tetragonal Pb2SnTiO6 (lead tin titanium oxide) (P4/mmm) was studied in r²SCAN+rVV10, where its lowest optical phonon at the zone centre (negative if imaginary) equals -139.1 cm⁻¹.
Within GW (G0W0@PBE), orthorhombic strontium zirconium oxide (Amm2) is found to have a calculated smallest direct gap of 5.346 eV.
Within SevenNet-0 (machine-learned potential), tetragonal Ba2MnFeO6 (barium manganese iron oxide) (P4/mmm) is found to have a bulk modulus of 125 GPa.
Within DFT-PBEsol, monoclinic ordered In0.25Ga0.25Al0.5Sb (Cm) is found to have an energy of formation of -0.1 eV per atom.
CdZn5O6 (P3m1) was studied in HSE06@PBE, where its calculated smallest direct gap equals 1.709 eV.
Within PET-MAD-S 1.6 (machine-learned potential), orthorhombic CsKPdBr4 (cesium potassium palladium bromide) (Pmmm) is found to have a volume of 38 Å³ per atom.
cubic elemental lead (Fm-3m) was studied in EAM (force field), where its volume equals 30 Å³ per atom. Experiment gives it a volume of 30.32 Å³/atom (diffraction).
Within HSEsol, Ba3NBi (Pm-3m) is found to have a calculated smallest direct gap of 0.537 eV.
Within DFT-PBE, rhombohedral Hf2Si3C5 (R3m) (remark: doubtful) is found to have a mean electronic relative permittivity of 11.94 and a long-wavelength refractive index (mean over directions) of 3.456.
HfZrMo4N6 (R3) (+0.8% biaxial strain in the (0001) plane) was studied in BLYP, where its calculated band gap equals 0.0 eV.
rhombohedral Mg6ZnS7 (magnesium zinc sulfide) (R-3m) was studied in DFT-PBEsol, where its volume equals 17 Å³ per atom.
Within PET-MAD-S 1.6 (machine-learned potential), Al3As2Sb (I-4m2) is found to have an elastic constant C44 of 46.41 GPa, a Poisson's ratio (Hill average) of 0.260, a Vickers hardness (empirical estimate) of 5.287 GPa, a longitudinal speed of sound in a polycrystal of 5.262 km/s, a transverse speed of sound in a polycrystal of 2.997 km/s and an elastic Debye temperature of 339.1 K.
NiSnSe (P213) was studied in DFT (LDA), where its calculated band gap equals 0.0 eV.
trigonal In2AlN2Sb (P3m1) was studied in PET-MAD-S 1.6 (machine-learned potential), where its volume equals 18 Å³ per atom.
A two-dimensional (2D) nanosheet of Ge2MoCrTe6 (uniaxially strained in-plane by +0.5%, normal to a shortest lattice vector) was studied in DFT-PBE, where its net moment equals 0.6 μB per atom.
orthorhombic ordered Cd0.5Zn0.5S0.5Se0.5 (Pmm2) (-0.8% isotropic strain within the (001) plane) was studied in SevenNet-0 (machine-learned potential), where its volume equals 25 Å³ per atom.
Within PW91, monoclinic GeMgO2 (P2_1/m) (at the lattice parameters of SnMgO2) is found to have a calculated band gap of 1.9 eV.
Pb2ZrHfO6 (Pmm2) (-0.8% uniaxial strain along [001]) was studied in CHGNet 0.3.0 (machine-learned potential), where its volume equals 15 Å³ per atom.
HfZrPdPtSi2 (Pmc21) (+1.6% biaxial strain in the (010) plane) was studied in PBE0, where its calculated band gap equals 0.0 eV.
Within EAM (force field), orthorhombic intermetallic FePtPdNi (Pmmm) (+3% isotropic strain within the (001) plane) is found to have a volume of 13 Å³ per atom.
Within PET-OMAD-S+D3(BJ) (machine-learned potential), trigonal elemental sulfur (P3_221) (-0.75% isotropic strain within the (0001) plane) (remark: without LO-TO splitting) is found to have a top optical phonon of 491 cm⁻¹. Experiment gives unstrained S (orthorhombic S8, Fddd) a highest zone-centre phonon of 470 cm⁻¹ (powder, Raman).
Within DFT (r2SCAN), InScN2 (P3m1) is found to have an energy of formation of -1.0 eV per atom.
hexagonal Y2SSe2 (P-6m2) (-1% isotropic strain within the (0001) plane) was studied in SCAN, where its energy relative to the unstrained cell equals 3.333 meV/atom and its mean in-plane stress, positive in tension equals -1.773 GPa.
bromargyrite (silver monobromide) was studied in hybrid DFT (HSE06), where its calculated band gap equals 2.0 eV. As measured, it has a band gap of 2.5 eV (powder, UV-vis diffuse reflectance).
Hf2AuCuSi4 (P-4m2) (+1.6% biaxial strain in the (110) plane) was studied in DFT-PBEsol, where its volume equals 16 Å³ per atom.
Within PET-MAD-S 1.6+D3(BJ) (machine-learned potential), Ga2SeS (P-6m2) is found to have a shear modulus (Hill average) of 21.42 GPa, a Young's modulus (Hill average) of 53.61 GPa, an elastic constant C11 of 109.1 GPa, an elastic constant C12 of 30.87 GPa, an elastic constant C13 of 10.32 GPa and an elastic constant C33 of 42.75 GPa.
Within DFT (r2SCAN), tetragonal Li2TiMoO6 (lithium titanium molybdenum oxide) (P4/mmm) (under 5 GPa) (remark: doubtful) is found to have a density of states within about 0.2 eV of the Fermi level of 0.042 states/eV per atom.
orthorhombic NbMoV2O8 (niobium molybdenum vanadium oxide) (Pmmm) was studied in DFT-PBE, where its density equals 5.269 g/cm³, its mean distance to the nearest neighbour equals 1.978 Å, its lattice constant a equals 2.931 Å, its lattice constant b equals 6.672 Å, its lattice constant c equals 6.747 Å and its mean distance from the Mo site to its 6 nearest neighbours equals 2.006 Å.
Within DFT-PBEsol, cubic intermetallic ZrNi4Zn (F-43m) is found to have a volume of 12 Å³ per atom.
Within DFT (LDA), trigonal ordered WS0.75Se1.25 (P3m1) is found to have a hole mass (harmonic mean over directions) of 0.682 m_e.
Within GFN1-xTB (tight binding), fcc platinum (under 1.5 GPa) is found to have a volume of 17 Å³ per atom. In the lab, Pt (Fm-3m) at ambient pressure shows a volume of 15.08 Å³/atom (diffraction).
Within PET-OMat-S (machine-learned potential), rhombohedral RuFe3Si4 (ruthenium iron silicide) (R3) (+1% isotropic strain within the (0001) plane) is found to have a lowest optical phonon at the zone centre (negative if imaginary) of 178.4 cm⁻¹.